First-principles data

ZnInPS (space group R3m); r2SCAN; high-frequency dielectric constant: 7.30; ionic part of the relative permittivity: 3.80; index of refraction: 2.70; birefringence δ: 0.056; reflectivity below the band gap: 0.211; αe: 14.8 Å³ per formula unit
CaZn2P2 (space group P-3m1); r2SCAN; high-frequency dielectric constant: 9.65; ionic part of the relative permittivity: 7.85; index of refraction: 3.11; birefringence δ: 0.067; reflectivity below the band gap: 0.263; αe: 16.8 Å³ per formula unit
keatite (SiO₂) (space group P4₃2₁2); HSE06; high-frequency dielectric constant: 2.23; index of refraction: 1.49; birefringence δ: 0.009; reflectivity below the band gap: 0.039; αe: 2.84 Å³ per formula unit; vs expt.: SiO2 (amorphous): electronic permittivity 2.25; SiO2 (amorphous, fused silica): refractive index 1.459 (fiber); SiO2 (quartz (amethyst), P3121): size of the birefringence 0.009 (single crystal)
Sr₂ZnBiN (space group P2₁/m); r2SCAN and r2SCAN+rVV10; high-frequency dielectric constant: 9.49; ionic part of the relative permittivity: 9.26; index of refraction: 3.08; birefringence δ: 0.887; reflectivity below the band gap: 0.260; αe: 22.4 Å³ per formula unit
Ca₃SbBO₃ (space group P6₃/mmc); r2SCAN; high-frequency dielectric constant: 4.99; ionic part of the relative permittivity: 7.53; index of refraction: 2.23; birefringence δ: 0.110; reflectivity below the band gap: 0.146; αe: 19.9 Å³ per formula unit
BaRhRuO₆ (space group P312); HSE06; high-frequency dielectric constant: 9.39; index of refraction: 3.06; birefringence δ: 1.596; reflectivity below the band gap: 0.258; αe: 23.5 Å³ per formula unit
liberite (Li₂BeSiO₄); r2SCAN; high-frequency dielectric constant: 2.67; ionic part of the relative permittivity: 3.46; index of refraction: 1.63; birefringence δ: 0.016; reflectivity below the band gap: 0.058; αe: 5.99 Å³ per formula unit; vs expt.: refractive index 1.638 (liberite, at 589 nm, greatest principal value)
Sm₂GeB₂O₈ (space group Pbcn); HSE06; high-frequency dielectric constant: 3.41; index of refraction: 1.85; birefringence δ: 0.050; reflectivity below the band gap: 0.088; αe: 15.1 Å³ per formula unit
ye'elimite (Ca4Al6O12(SO4)) (space group I-43m); r2SCAN (remark: has imaginary modes); high-frequency dielectric constant: 2.56; index of refraction: 1.60; birefringence δ: 0.000; reflectivity below the band gap: 0.053; αe: 30.6 Å³ per formula unit; highest longitudinal-optic (LO) polar mode frequency: 1162 cm⁻¹; vs expt.: Ca4Al6O12(SO4) (cubic, distorted sodalite type, I4132): refractive index 1.569 (at 589 nm)
double perovskite LiLa₂MoO₆; r2SCAN+U and HSE06; high-frequency dielectric constant: 4.67; ionic part of the relative permittivity: 23.7; index of refraction: 2.16; birefringence δ: 0.068; reflectivity below the band gap: 0.135; αe: 16.6 Å³ per formula unit
Cs₂U₃O₈(TeO₃)₂ (space group P1̄); r2SCAN; high-frequency dielectric constant: 3.47; index of refraction: 1.86; birefringence δ: 0.321; reflectivity below the band gap: 0.091; αe: 44.7 Å³ per formula unit; highest longitudinal-optic (LO) polar mode frequency: 909 cm⁻¹
CsYP2O7 (space group P21/c); r2SCAN; high-frequency dielectric constant: 2.52; ionic part of the relative permittivity: 4.48; index of refraction: 1.59; birefringence δ: 0.011; reflectivity below the band gap: 0.052; αe: 14.9 Å³ per formula unit
K₂GdF₅ (space group Pnma); HSE06; high-frequency dielectric constant: 2.08; index of refraction: 1.44; birefringence δ: 0.015; reflectivity below the band gap: 0.033; αe: 8.25 Å³ per formula unit
CrGeSbO₆ (space group P4₂nm); HSE06; high-frequency dielectric constant: 4.24; index of refraction: 2.06; birefringence δ: 0.130; reflectivity below the band gap: 0.120; αe: 11.5 Å³ per formula unit
ScSe₂ (space group C2/m); r2SCAN; high-frequency dielectric constant: 8.92; ionic part of the relative permittivity: 9.02; index of refraction: 2.99; birefringence δ: 0.481; reflectivity below the band gap: 0.248; αe: 12.7 Å³ per formula unit
La3SnO6 (space group R-3); HSE06; high-frequency dielectric constant: 4.03; index of refraction: 2.01; birefringence δ: 0.038; reflectivity below the band gap: 0.112; αe: 21.0 Å³ per formula unit
SrCaMgF₆ (space group P3̄1c); r2SCAN; high-frequency dielectric constant: 1.99; ionic part of the relative permittivity: 5.94; index of refraction: 1.41; birefringence δ: 0.020; reflectivity below the band gap: 0.029; αe: 8.11 Å³ per formula unit
CsLiMoO4 (space group F-43m); r2SCAN (remark: has imaginary modes); high-frequency dielectric constant: 2.46; index of refraction: 1.57; birefringence δ: 0.000; reflectivity below the band gap: 0.049; αe: 11.7 Å³ per formula unit; highest longitudinal-optic (LO) polar mode frequency: 940 cm⁻¹; vs expt.: electronic permittivity 2.468 (cubic, point group -43m, single crystal, prism coupling with Sellmeier fit)
double perovskite Sr₂TmSbO₆; HSE06; high-frequency dielectric constant: 3.57; index of refraction: 1.89; birefringence δ: 0.008; reflectivity below the band gap: 0.095; αe: 15.2 Å³ per formula unit
Bi₄O₃(BO₃)₂ (space group P2₁/c); HSE06; high-frequency dielectric constant: 4.77; index of refraction: 2.18; birefringence δ: 0.039; reflectivity below the band gap: 0.138; αe: 27.2 Å³ per formula unit
BaBiF₆ (space group P4₂/mcm); HSE06; high-frequency dielectric constant: 2.49; index of refraction: 1.58; birefringence δ: 0.030; reflectivity below the band gap: 0.050; αe: 11.4 Å³ per formula unit
MnTiF₆ (space group Fm3̄m); r2SCAN+U and HSE06 (remark: has imaginary modes); high-frequency dielectric constant: 2.23; index of refraction: 1.49; birefringence δ: 0.000; reflectivity below the band gap: 0.039; αe: 8.74 Å³ per formula unit; highest longitudinal-optic (LO) polar mode frequency: 713 cm⁻¹
barium monoferrite (BaFe₂S₄) (space group I4/m); r2SCAN and PBEsol+U (remark: has imaginary modes); high-frequency dielectric constant: 8.38; index of refraction: 2.90; birefringence δ: 0.627; reflectivity below the band gap: 0.237; αe: 27.3 Å³ per formula unit; highest longitudinal-optic (LO) polar mode frequency: 398 cm⁻¹
Ba₂La₂Cu₂Ti₂O₁₁ (space group P4/mmm); HSE06; high-frequency dielectric constant: 5.00; index of refraction: 2.24; birefringence δ: 0.120; reflectivity below the band gap: 0.146; αe: 33.4 Å³ per formula unit
CaIn₂Se₄ (space group Cccm); HSE06; high-frequency dielectric constant: 6.56; index of refraction: 2.56; birefringence δ: 0.394; reflectivity below the band gap: 0.192; αe: 29.7 Å³ per formula unit
KV(SO4)2 (space group R-3); r2SCAN+U and HSE06; high-frequency dielectric constant: 2.70; ionic part of the relative permittivity: 4.47; index of refraction: 1.64; birefringence δ: 0.059; reflectivity below the band gap: 0.059; αe: 13.6 Å³ per formula unit
Hf2TiPt4Sb4 (space group I-42m); r2SCAN; high-frequency dielectric constant: 16.4; ionic part of the relative permittivity: 2.93; index of refraction: 4.05; birefringence δ: 0.103; reflectivity below the band gap: 0.365; αe: 49.2 Å³ per formula unit
Na4P2S6 (space group C2/m); HSE06; high-frequency dielectric constant: 3.64; index of refraction: 1.91; birefringence δ: 0.117; reflectivity below the band gap: 0.097; αe: 30.4 Å³ per formula unit
LaAu₅S₄ (space group P1̄); r2SCAN; high-frequency dielectric constant: 8.88; ionic part of the relative permittivity: 9.66; index of refraction: 2.98; birefringence δ: 0.224; reflectivity below the band gap: 0.247; αe: 40.6 Å³ per formula unit
YCoTeO₆ (space group P3̄1c); HSE06; high-frequency dielectric constant: 4.03; index of refraction: 2.01; birefringence δ: 0.187; reflectivity below the band gap: 0.112; αe: 12.8 Å³ per formula unit
CaRuO₄ (space group P1̄); HSE06; high-frequency dielectric constant: 4.40; index of refraction: 2.10; birefringence δ: 0.223; reflectivity below the band gap: 0.126; αe: 9.72 Å³ per formula unit
Na₃As (space group P6₃/mmc); HSE06; high-frequency dielectric constant: 7.36; index of refraction: 2.71; birefringence δ: 0.027; reflectivity below the band gap: 0.213; αe: 16.0 Å³ per formula unit